Simulation summary

At the PBEsol level, tetragonal Au₂Pd [#139] shows a volume of 16.1 Å³ per atom.
According to LDA, rutile IrO₂ has a volume of 10.3 Å³ per atom. Measurements on IrO2 (P42/mnm) find a volume of 10.68 Å³/atom (diffraction).
At the PBEsol level, NaScHgCd [P4mm] shows a volume of 22.5 Å³ per atom.
At the PBE+D3 level, MgCdZn2Si2O8 [C2/m] shows a volume of 10.4 Å³ per atom.